Computed values

formula & space group & case & functional & remark & result & experiment \\
\hline
KCsO$_8$Br$_2$ & R$\bar{3}$m & - & DFT (PBEsol) & - & elastic constant C$_{44}$ 5.62 GPa; highest zone-center phonon frequency of the computed cell 862.4 cm-1; Hill-averaged Poisson ratio 0.346; longitudinal wave speed c$_L$ in a polycrystal 2.408 km s⁻¹; speed of sound (shear waves, polycrystal) 1.168 km s⁻¹; Debye temperature Θ$_D$ from the average sound velocity 147.5 K & - \\
Cs$_3$TeO$_3$F$_3$ & R3 & S$_\text{O}$, 1 in 9 & r2SCAN+D3(BJ)-ATM & - & calculated maximum gap around the Fermi energy 2.893 eV; calculated HOMO-LUMO energy gap ΔE$_{HL}$ 2.893 eV & - \\
Al$_6$Co$_3$RhRu$_2$ & P1 & Mn$_\text{Co}$ (site 1 of 3), 1 in 9 & SevenNet-0 (machine-learned potential) & - & energy of substitution 0.50 eV & - \\
L12 Ir$_3$V & - & In$_\text{V}$, 1 in 8 & HSE06 hybrid DFT & - & DOS near E$_F$ (about ±0.4 eV) 0.362 states/eV per atom & - \\
ZnNa$_2$Ge$_2$Se$_6$ & Fmmm & As$_\text{Se}$ (2-fold site), 1 in 24 & MACE-MPA-0 (machine-learned potential) & - & energy of substitution 1.09 eV & - \\
strontium diiodide & R$\bar{3}$m & - & HISS & - & electron band mass 0.62 m₀ & - \\
VMgO$_3$ & Cmcm & - & PBEsol+SOC & - & maximum site-projected spin moment 0.987 μB; maximum absolute m$_{orb}$ over all atomic sites 0.013 μB & - \\
BiSb$_3$Se$_6$ & P2$_1$/m & - & DFT (PBEsol) & - & Voigt–Reuss–Hill shear modulus 12.66 GPa; VRH Young's modulus 33.80 GPa; Hill-averaged Poisson ratio 0.335; longitudinal wave speed c$_L$ in a polycrystal 2.832 km s⁻¹; speed of sound (shear waves, polycrystal) 1.411 km s⁻¹ & - \\
CoV$_3$ & Pm$\bar{3}$n & Pt$_\text{Co}$, 1 in 8 & DFT-LDA & doubtful: it includes the strain energy of another functional's geometry & energy of substitution -0.73 eV & - \\
Cu$_4$PdCa$_2$Ge$_3$ & P$\bar{4}$m2 & V$_\text{Ge}$ (q = 0) (5-fold site), 30-atom cell, from the pure elements & vdW-DF2 & doubtful: it includes the strain energy of another functional's geometry & E$_{form}$ -0.20 eV & - \\
Ru$_3$NbTaTi & P4mm & (1 1 0) face, 4.3 Å film & DFT (PBEsol) & - & vacuum work function 4.46 eV & - \\
In$_3$RhMg$_{12}$ & P4/mmm & Pb$_\text{In}$ (site 2 of 2), 1 in 6 & DFT (PBEsol) & - & energy of substitution 0.01 eV & - \\
RhBi4 & P4/nbm & (110) surface, 19.9 Å film & rev-vdW-DF2 & - & vacuum work function 4.14 eV & - \\
Pb7SSe2Te4 & P1 & Cl substituting for Te (site 4 of 4), 1 in 8 & HSE06 hybrid DFT & doubtful: it includes the strain energy of another functional's geometry & energy of substitution -0.30 eV & - \\
AlMn$_2$Mo & P4/mmm & (1 1 0) face, 4.2 Å film & vdW-DF-C09 & doubtful & vacuum work function 4.57 eV & - \\
Ti2Si3C5 & Imm2 & - & HISS & - & calculated maximum gap around the Fermi energy 1.883 eV; calculated HOMO-LUMO energy gap ΔE$_{HL}$ 1.883 eV & - \\
Ca2RhAl3 & P63/mmc & (10-10) surface, 4.8 Å film & HSE12s & - & calculated band gap 0.00 eV & - \\
AgCNS & C2/c & B$_\text{C}$, 1 in 8 & HSE06 hybrid DFT & - & calculated maximum gap around the Fermi energy 3.314 eV; calculated HOMO-LUMO energy gap ΔE$_{HL}$ 0.000 eV & AgCNS (C2/c): band gap = 3.4 eV (powder, nanostructure, diffuse reflectance) \\
Au7Sb3 & C2/m & Bi substituting for Sb (10-fold site), 8.33% Bi & DFT (PBEsol) & - & DOS near E$_F$ (about ±0.4 eV) 0.369 states/eV per atom & - \\
B11 TiAu & P4/nmm & Cd substituting for Au, 1 in 16 & HSE06 hybrid DFT & - & DOS near E$_F$ (about ±0.4 eV) 0.365 states/eV per atom & - \\
WGeSi & I4mm & - & HSE06 hybrid DFT & - & DOS near E$_F$ (about ±0.4 eV) 0.105 states/eV per atom & - \\
GaIn$_5$Sb$_6$ & P1 & V$_\text{In}$ (q = 0) (site 1 of 3), 36-atom cell & r2SCAN meta-GGA & - & mean outward displacement of first-shell atoms from the defect site -0.395 Å; largest displacement of a host atom 0.491 Å & - \\
HfGe & Cmcm & (1 0 0) face, 9.3 Å film & HSE06 hybrid DFT & - & vacuum work function 4.35 eV & - \\
In$_2$Mg$_6$N & Fm$\bar{3}$m & - & PET-MAD-S 1.6 (machine-learned potential) & - & ΔE$_f$ -0.35 eV per atom & - \\
arsenopyrite-type FeAsTe & - & (0 0 1) face, 11.2 Å film & N12-SX & - & vacuum work function 4.52 eV & - \\
Cd$_2$BeSeTe$_2$ & I$\bar{4}$m2 & - & DFT (PBEsol) & without LO-TO splitting & highest optical phonon frequency at Γ 446 cm-1 & - \\
Ag$_2$YSi$_2$ & I4/mmm & Si$_\text{i}$ (q = 0), 25-atom cell, from the pure elements & r2SCAN meta-GGA & - & E$_{form}$ 3.53 eV & - \\
Al$_5$NiRh$_6$ & Cmmm & (0 1 0) face, 12.6 Å film & HISS & - & magnetization M 0.18 μB per atom & - \\
CdO & P63/m & (0001) surface, 3.7 Å film & vdW-DF2 & - & calculated minimum direct band gap 1.588 eV & bulk CdO (Fm-3m): smallest direct gap = 2.2 eV \\
La3AuS6 & P-1 & (110) surface, 7.1 Å film & HSE06 hybrid DFT & - & average nearest-neighbor distance ⟨d$_{NN}$⟩ 2.565 Å; film thickness (nucleus to nucleus) 6.172 Å; minimum interatomic distance 2.373 Å & - \\
Sn$_3$Y$_6$N$_2$ & I4/mmm & - & r2SCAN meta-GGA & - & DOS near E$_F$ (about ±0.4 eV) 0.138 states/eV per atom & - \\
ScPdP & P-62m & - & r2SCAN-L & - & DOS near E$_F$ (about ±0.2 eV) 0.155 states/eV per atom & - \\